{"formula": "trigonal B₃Sb₂As", "sg": "P3m1, #156", "xc": "evGW0@PBEsol", "calculated Eg^dir [eV]": 1.773}
{"formula": "rhombohedral CS₁₄", "sg": "R3̄m, #166", "case": "pressure: 1 GPa", "xc": "Hartree-Fock", "calculated Eg^dir [eV]": 10.16}
{"formula": "trigonal ordered Hg₀.₅Cd₀.₅Se₀.₅Te₀.₅", "sg": "P3m1, #156", "xc": "HSE06 hybrid DFT", "calculated Eg [eV]": 0.24}
{"formula": "monoclinic HfPtO₄", "sg": "C2/m, #12", "xc": "rev-vdW-DF2", "cell volume per atom [A^3/atom]": 12.2}
{"formula": "tetragonal Fe₃N₂", "sg": "I4/mmm, #139", "case": "FM state", "xc": "HSE06 hybrid DFT", "net magnetization [μB/atom]": 2.12}
{"formula": "As2S2Se", "sg": "R3m", "case": "+1% biaxial strain in the (0001) plane", "xc": "SevenNet-0+D3(BJ) (machine-learned potential)", "cell volume per atom [A^3/atom]": 21.3}
{"formula": "orthorhombic AgFe₂SbTe₄", "sg": "Aem2, #39", "case": "under biaxial strain of -2.4% in the (001) plane", "xc": "DFT (PBEsol)", "maximum distance from Fe to its first-shell neighbors [angstrom]": 2.525, "(001) out-of-plane strain [%]": 3.572}
{"formula": "C6H3F5O3Se", "sg": "P-1", "case": "at 1.5 GPa", "xc": "r²SCAN+D3(BJ)", "frequency of the lowest Γ-point optical mode (negative values denote imaginary frequencies) [cm-1]": 19.84}
{"formula": "Pb2Cd4Se3Te3", "sg": "Cm", "xc": "r2SCAN meta-GGA", "orientationally averaged effective hole mass (harmonic average) [m_e]": 0.708}
{"formula": "rhombohedral BaPbI", "sg": "R3̄m, #166", "xc": "SevenNet-0+D3(BJ) (machine-learned potential)", "elastic constant C44 [GPa]": 6.07, "ν_VRH": 0.300}
{"formula": "C24H12Cl6", "sg": "P-1", "xc": "HSE06+D3(BJ)", "remark": "doubtful", "orientationally averaged effective hole mass (harmonic average) [m_e]": 3.774}
{"formula": "trigonal Cs₂LiMnI₆", "sg": "P3̄m1, #164", "xc": "BEEF-vdW", "cell volume per atom [A^3/atom]": 42.6}
{"formula": "Pb2STe", "sg": "R-3m", "xc": "RPA@r²SCAN", "energy per atom referenced to the P4/mmm structure [meV per atom]": -75.33}
{"formula": "trigonal ordered CdBe₂Se₁.₅Te₁.₅", "sg": "P3m1, #156", "case": "under biaxial strain of +2.4% in the (0001) plane", "xc": "DFT (PBEsol)", "cell volume per atom [A^3/atom]": 23.8}
{"formula": "tetragonal Lu₄SbSe₃", "sg": "I4/mmm, #139", "xc": "DFT (PBEsol)", "bulk elastic modulus [GPa]": 85}
{"formula": "trigonal RaMgPH", "sg": "P3m1, #156", "xc": "DFT (PBEsol)", "CBM effective mass [m_e]": 0.32}
{"formula": "monoclinic TaCl₄", "sg": "C2/m, #12", "xc": "rev-vdW-DF2", "CBM effective mass [m_e]": 2.07}
{"formula": "AlB2-type CrB₂", "case": "biaxially strained by +3% in the (0001) plane, cell otherwise fixed", "xc": "PBEsol+SOC", "near-Fermi-level density of states (DOS, window half-width ≈ 0.2 eV) [states/eV per atom]": 0.969, "largest local magnetic moment (spin contribution) [Bohr magnetons]": 0.711, "maximum absolute site-resolved orbital moment m_orb [Bohr magnetons]": 0.023, "observed": "unstrained CrB2 (hexagonal C32 (AlB2-type), P6/mmm): ordered moment 0.5 μB (single crystal, for Cr, neutron scattering)"}
{"formula": "tetragonal TiTe₃", "sg": "P4/mmm, #123", "xc": "DFT (PBEsol)", "frequency of the lowest Γ-point optical mode (negative values denote imaginary frequencies) [cm-1]": 48.76}
{"formula": "LaPt5As", "sg": "P4/mmm", "xc": "r2SCAN meta-GGA", "density [g/cm3]": 15.70, "average nearest-neighbor distance ⟨dNN⟩ [angstrom]": 2.656, "unit-cell edge length a [angstrom]": 4.138, "unit-cell edge length c [angstrom]": 7.346, "⟨dNN⟩ (La site, 12-fold coordination) [angstrom]": 2.982}
{"formula": "tetragonal La₄SbS₇", "sg": "P4̄m2, #115", "xc": "HISS", "near-Fermi-level density of states (DOS, window half-width ≈ 0.4 eV) [states/eV per atom]": 0.174}
{"formula": "monoclinic Ti₃Se₅", "sg": "C2/c, #15", "case": "[010] axis strained by +3.6%, remaining dimensions unchanged", "xc": "GFN1-xTB (tight binding)", "near-Fermi-level density of states (DOS, window half-width ≈ 0.4 eV) [states/eV per atom]": 2.498}
{"formula": "Mn6NiBi2", "sg": "P-62m", "xc": "HSE06 hybrid DFT", "remark": "not the ground state; doubtful: it relaxed to a cell whose proportions differ from the given one's by over 8%", "near-Fermi-level density of states (DOS, window half-width ≈ 0.2 eV) [states/eV per atom]": 0.249, "spin polarisation in the vicinity of the Fermi level [%]": 4.60, "largest local magnetic moment (spin contribution) [Bohr magnetons]": 4.486}
{"formula": "rhombohedral SrB₂S₄", "sg": "R3̄, #148", "xc": "rSCAN", "calculated Eg^dir [eV]": 3.341}
{"formula": "Sc3GeN", "sg": "Pm-3m", "xc": "r2SCAN meta-GGA", "near-Fermi-level density of states (DOS, window half-width ≈ 0.2 eV) [states/eV per atom]": 0.561}
{"formula": "tetragonal V₄Mn", "sg": "I4/m, #87", "xc": "MACE-MPA-0 (machine-learned potential)", "frequency of the lowest Γ-point optical mode (negative values denote imaginary frequencies) [cm-1]": 186.8}
{"formula": "tetragonal AuCuAs₂O₂Se₂", "sg": "P4̄m2, #115", "xc": "MACE-MPA-0 (machine-learned potential)", "frequency of the lowest Γ-point optical mode (negative values denote imaginary frequencies) [cm-1]": -233.9}
{"formula": "tetragonal Co₂PtPdSi₂", "sg": "P4̄m2, #115", "xc": "DFT (PBEsol)", "elastic constant C33 [GPa]": 350.4, "elastic constant C44 [GPa]": 57.23, "ν_VRH": 0.342, "polycrystalline longitudinal sound velocity [km/s]": 5.583, "polycrystalline transverse sound velocity [km/s]": 2.738, "ΘD (elastic) [K]": 384.9}
{"formula": "tetragonal Ta₂RuGe₂", "sg": "P4/mbm, #127", "case": "in the Hf₂RuGe₂ lattice", "xc": "r²SCAN+SOC", "calculated Eg [eV]": 0.00}
{"formula": "tetragonal KAlTe₂", "sg": "P4₂/m, #84", "xc": "AM05", "CBM effective mass [m_e]": 0.74}
{"formula": "tetragonal Bi₂O₂Te", "sg": "I4/mmm, #139", "xc": "r2SCAN meta-GGA", "cell volume per atom [A^3/atom]": 20.4}
{"formula": "trigonal In₆P₃AsSb₂", "sg": "P3m1, #156", "xc": "r2SCAN meta-GGA", "cell volume per atom [A^3/atom]": 29.2}